Simulation summary

crystal; space group; system; experimental value; method; remark; result
paraelectric Al2BaO4; -; biaxial ε∥ = +1.2%, (0001) plane; -; DFT-PBEsol; doubtful; hole effective mass mh* harmonically averaged over directions 2.922 mₑ
GaIn3PAs3; Cm, #8; -; -; PET-OMAD-S (machine-learned potential); -; volume per atom 26.1 Å³ per atom
Bi5InSr2; I4/mmm, #139; I4/mmm starting geometry; -; BLYP; -; formation energy from the elements -0.43 eV per atom
Hg3SeTe2; I-4m2, #119; at 4 GPa; -; DFT-r2SCAN; without LO-TO splitting; highest Γ-point phonon frequency 166 1/cm
FeCo6Sb; P4/mmm; -; -; PET-OMat-S (machine-learned potential); without LO-TO splitting; highest Γ-point phonon frequency 272 1/cm
W2GaC; R3m; on the lattice of Nb2GaC; -; DFT-r2SCAN; -; "elastic stiffness constant C13 89.69 GPa; elastic stiffness constant C33 235.3 GPa; elastic stiffness constant C44 65.13 GPa; polycrystalline Poisson's ratio ν (Hill average) 0.273; longitudinal wave speed cL in a polycrystal 4.150 km/s; isotropic aggregate VS 2.318 km/s"
TaTe2; P-6m2, #187; -; -; HSE06+D3(BJ); -; electronic density of states near the Fermi level (within about 0.4 eV) 0.567 states/eV per atom
cubic perovskite NbKO3; -; at 8 GPa; NbKO3 (P4mm) at ambient pressure: volume 12.98 Å³/atom (diffraction); DFT-HSE06; -; volume per atom 12.2 Å³ per atom
RhNaRbF6; P312, #149; -; -; DFT-r2SCAN; -; net magnetic moment μ 0.11 Bohr magnetons per atom
HfCu2S2Se; C2/m, #12; -; -; r2SCANh; -; calculated direct band gap 1.699 eV
Pt2SrAs; I-42d, #122; -; -; HSEsol+SOC; -; calculated band gap 0.00 eV
Pb2MnPtO6; R-3, #148; -; -; DFT-PBEsol; -; "electronic density of states near the Fermi level (within about 0.2 eV) 0.233 states/eV per atom; spin polarization near EF 64.31 %; largest local magnetic moment (spin contribution) 2.827 Bohr magnetons"
URh2Si2; Fmmm; +2.25% biaxial strain in the (110) plane; -; SevenNet-l3i5 (machine-learned potential); -; "strain energy Es 14.35 meV per atom; mean in-plane stress σ∥ (positive = tensile) 6.027 GPa"
MoNb2O6; P-31c, #163; -; -; DFT-r2SCAN; -; volume per atom 11.3 Å³ per atom
Ce2CuRuSi2; P-4m2; +1.5% biaxial strain in the (001) plane; -; PBEsol+SOC; -; "electronic density of states near the Fermi level (within about 0.2 eV) 2.292 states/eV per atom; largest local magnetic moment (spin contribution) 0.471 Bohr magnetons; maximum absolute site-resolved orbital moment m_orb 0.285 Bohr magnetons"
rhombohedral S; R-3; at 0.5 GPa; S (R-3) at ambient pressure: volume 23.56 Å³/atom (183 K, diffraction); rev-vdW-DF2; -; volume per atom 21.9 Å³ per atom